DFT-PBE run on monoclinic ordered Sn₀.₀₆₂₅Si₀.₄₃₇₅Ge₀.₅ (Cm, No. 8), (100) biaxial strain, ε = +2.4% finished: energy relative to the unstrained structure = 13.00 meV/atom, half-trace of the in-plane stress tensor (compression negative) = 3.627 GPa
PET-OMAD-S (machine-learned potential) run on monoclinic ordered Ba₀.₅Sr₀.₅TiO₃ (Pm, No. 6), uniaxial strain ε = +0.75% along [010] (remark: doubtful: the cells may differ in a second way, such as a distortion that only some of them made, so their differences needn't come from the stated change) finished: energy relative to the unstrained structure = 0.642 meV/atom, longitudinal stress in uniaxial tension (+) or compression (−) = 1.857 GPa
bond-order (force field) run on WZ GaAs, +1.5% [0001] uniaxial strain, lateral dimensions fixed finished: lowest zone-centre optic mode frequency (negative when imaginary) = 93.67 1/cm
r2SCAN+D3(BJ) run on TaMo3S8 (Pmm2) finished: longest Ta–X distance (X = first-shell neighbor) = 2.443 Å
DFT-PBEsol run on Pb3HfTi2O9 (Pmm2) (remark: doubtful) finished: conduction-band effective mass = 1.08 mₑ
SevenNet-l3i5 (machine-learned potential) run on tetragonal ordered Nb₀.₅Ta₀.₅C (P4/mmm, No. 123) finished: volume per atom = 11.3 Å³ per atom
HSE06@PBE run on trigonal Ge₂Ga₂O₅ (P3̄m1, No. 164), pressurized to 1.5 GPa finished: calculated band-gap energy = 1.42 eV
PBE+U run on orthorhombic Na₃Cr₂Co₂O₈ (Pmmn, No. 59) finished: net magnetic moment μ = 0.00 Bohr magnetons per atom
DFT-PBEsol run on tetragonal ordered GaP₀.₈As₀.₂ (I4̄, No. 82) finished: lowest zone-centre optic mode frequency (negative when imaginary) = 102.7 1/cm, relative permittivity ε_r (electronic contribution, averaged over directions) = 11.11, n_∞ (orientational average) = 3.332
PET-OMat-S (machine-learned potential) run on ZrSi4C5 (P3m1) finished: volume per atom = 11.6 Å³ per atom
RPBE run on orthorhombic W₂AgNi (Pmmm, No. 47) (remark: doubtful: it includes the strain energy of another functional's geometry) finished: enthalpy of formation = 0.51 eV per atom
DFT-PBEsol run on PtSe₂, sheet finished: E_vac − E_CBM = 4.36 eV
WC run on tetragonal ordered Ba₀.₅Ca₀.₅TiO₃ (P4mm, No. 99), lattice parameters set to BaSrTi₂O₆ values finished: hole effective mass (harmonic mean over directions) = 1.536 mₑ
DFT-PBE run on Ga4NAs3 (Cmmm), at 8 GPa finished: volume per atom = 15.9 Å³ per atom
HSE06+D3(BJ) run on PbSe, sheet (remark: doubtful) finished: VBM depth below vacuum = 6.92 eV
r2SCAN+rVV10 run on orthorhombic NbCoCu (Imma, No. 74) finished: spin polarization ratio near the Fermi energy = 0.93 %, largest atomic spin magnetic moment = 1.698 Bohr magnetons
DFT-r2SCAN run on tetragonal ordered Sr₀.₅Ca₀.₅HfO₃ (P4mm, No. 99), lattice parameters set to SrCaTi₂O₆ values finished: mean distance to the closest neighbouring atom = 2.057 Å, average of the 6 shortest interatomic distances from the Hf site = 1.949 Å
DFT-r2SCAN run on rhombohedral ordered In₀.₅GaAl₀.₅O₃ (R3, No. 146), under +2.25% shear between [0001] and [112̄0] finished: conduction-band effective mass = 0.27 mₑ
mBJ run on SnGe3Si2N8 (C2) finished: conduction-band effective mass = 0.32 mₑ
DFT-PBEsol run on ZnCdGeSiO6 (R3), +3% uniaxial strain along [0001] finished: volume per atom = 10.5 Å³ per atom
GLLB-SC run on Cs2PbSe3 (C2/m), at 1.5 GPa finished: hole effective mass (harmonic mean over directions) = 0.757 mₑ
PBE+U run on triclinic ZnFeF₅ (P1̄, No. 2) finished: enthalpy of formation = -2.61 eV per atom
PET-OMat-S (machine-learned potential) run on monoclinic BaPI (Cc, No. 9), (010) biaxial strain, ε = +0.8% finished: lowest zone-centre optic mode frequency (negative when imaginary) = 30.51 1/cm
DFT-PBEsol run on trigonal ScCu₂InO₄ (P3̄m1, No. 164) finished: volume per atom = 13.3 Å³ per atom
DFT-PBE run on monoclinic HfMoO₅ (Pm, No. 6), uniaxial strain ε = -3% along [100] (remark: doubtful) finished: conduction-band effective mass = 1.14 mₑ
DFT-PBEsol run on BiNbO4 (P-4m2) finished: hole effective mass (harmonic mean over directions) = 0.669 mₑ
DFT-r2SCAN run on hexagonal CoSe (P6₃/mmc, No. 194), uniaxial strain ε = -3.6% along [0001] finished: lowest zone-centre optic mode frequency (negative when imaginary) = 84.43 1/cm
DFT-PBEsol run on RuMoNiSi6 (I4mm), at 4.5 GPa finished: density of states N(E) averaged over approximately E_F ± 0.2 eV = 0.340 states/eV per atom
AM05 run on rhombohedral LaScB₂Te₆ (R3̄, No. 148) finished: hole effective mass (harmonic mean over directions) = 0.377 mₑ
PBE+D3(BJ)-ATM run on tetragonal ordered Zr₀.₅Ti₀.₅O₂ (P4/mmm, No. 123) finished: enthalpy of formation = -3.08 eV per atom; vs observed: ZrTiO4 (alloy, Pbcn): formation enthalpy -2024 kJ/mol (298 K, oxide-melt solution calorimetry)
DFT-PBEsol run on Zr3Si3N8 (P-6) finished: crystal density = 4.128 g cm⁻³, mean distance to the closest neighbouring atom = 1.832 Å, length of lattice vector a = 8.331 Å, cell parameter along the c axis = 3.146 Å, average of the 4 shortest interatomic distances from the Zr site = 2.035 Å
MACE-MPA-0 (machine-learned potential) run on rhombohedral ordered Cd₀.₇₅Hg₀.₂₅Te (R3m, No. 160) finished: volume per atom = 36.9 Å³ per atom